Within r2SCANh, calcium metagermanate perovskite (#62) is found to have a bulk elastic modulus of 209 GPa. When CaGeO3 (Pnma) is measured, the bulk modulus is 194.6 GPa (ultrasonic interferometry with synchrotron X-rays).
siderite (FeCO3) (R-3c) was studied in DFT (PBE), where its bulk elastic modulus equals 107 GPa. As measured, it has a bulk modulus of 117 GPa.
TmPO4 (I41/amd) was studied in r2SCANh, where its bulk elastic modulus equals 167 GPa. Experimentally, TmPO4 (I41/amd) has a bulk modulus of 144 GPa (zircon, 300 K, high-pressure XRD).
Within DFT (PBE), cubic Laves phase NbCr$_2$ is found to have a bulk elastic modulus of 229 GPa. When it is measured, the bulk modulus is 229.4 GPa (experiment quoted from Chu et al. 1995).
zircon-type yttrium chromate(V) was studied in BEEF-vdW, where its bulk elastic modulus equals 119 GPa. In the lab, it shows a bulk modulus of 136 GPa (zircon, powder, 300 K, high-pressure XRD).
sphene (calcium titanosilicate) (#15) was studied in vdW-DF2, where its bulk elastic modulus equals 121 GPa. As measured, it has a bulk modulus of 131.4 GPa (titanite structure, A2/a, isothermal, high-pressure phase, fit to data above 3.6 GPa, K' fixed at 4, high-pressure X-ray diffraction).
B1 strontia was studied in vdW-DF-cx, where its bulk elastic modulus equals 93 GPa. When it is measured, the bulk modulus is 91 GPa.
Within DFT (PBEsol), B2 CoAl (Pm-3m) is found to have a bulk elastic modulus of 195 GPa. In experiments on it, the bulk modulus is 162 GPa (CsCl type).
Within revTPSS, NaI (Fm-3m) is found to have a bulk elastic modulus of 15 GPa. In the lab, it shows a bulk modulus of 14.9 GPa (single crystal, 298 K, from measured single-crystal elastic constants).
Cs$_2$W$_3$O$_9$(TeO$_3$) (#173) was studied in DFT (PBEsol), where its bulk elastic modulus equals 55 GPa.
Within RPBE, rock-salt zirconium monocarbide (#225) is found to have a bulk elastic modulus of 213 GPa. In the lab, it shows a bulk modulus of 223.1 GPa.
Within vdW-DF2, zirconium dodecaboride (ZrB$_{12}$) (#225) is found to have a bulk elastic modulus of 218 GPa. In the lab, it shows a bulk modulus of 234 GPa (from elastic constants measured at low temperature).